DFT results

With r²SCAN+rVV10, we obtain for ordered Sc0.25Al0.75N (space group P3m1) ((0001) biaxial strain, ε_∥ = +1%, ε_⊥ = 0) a ΔE vs. the undeformed cell of 3.097 meV per atom and an average in-plane normal stress (+ tensile, − compressive) of 4.403 GPa. Calculations on Sc6CuAuIn4 (space group I4/mmm) with r²SCAN+rVV10+SOC yield an average DOS within approximately ±0.4 eV of the Fermi level of 0.725 states/eV per atom. Calculations on zinc molybdate (space group P2/c) (uniaxially strained by +3% along [001]) with DFT-PBEsol yield a wavenumber of the lowest-lying optical phonon at the Brillouin zone centre (negative if imaginary) of 83.85 cm-1. Calculations on ScAlPAs (space group Cm) with evGW@r²SCAN yield a calculated minimum direct energy gap of 2.569 eV. Calculations on Sc3InAl2N6 (space group P-3m1) with PET-OMAD-S (machine-learned potential) yield a G_Hill of 127.8 GPa, a modulus of elasticity (Hill average) of 320.3 GPa, an elastic constant C11 of 412.7 GPa, an elastic constant C12 of 133.9 GPa, an elastic constant C13 of 102.1 GPa and an elastic constant C33 of 447.7 GPa. Calculations on RbCdAs (space group P4/nmm) with DFT-PBEsol yield a compression modulus of 25 GPa. With PET-MAD-S 1.6 (machine-learned potential), we obtain for ZnTe (space group P6422) (+2.25% uniaxial strain along [0001]) (remark: without LO-TO splitting) a highest-frequency Γ mode without LO–TO splitting of 187 cm-1. When unstrained ZnTe (F-43m) is measured, the highest zone-centre phonon is 176.8 cm⁻¹ (inelastic neutron scattering at room temperature). Calculations on scandium vanadate (space group P2/c) (uniaxially strained by -2.4% along [010]) with MN15-L yield a calculated minimum direct energy gap of 2.861 eV. Experimentally, unstrained ScVO4 (I41/amd) has an optical gap of 3.49 eV (77 K, lowest band of the luminescence excitation spectrum).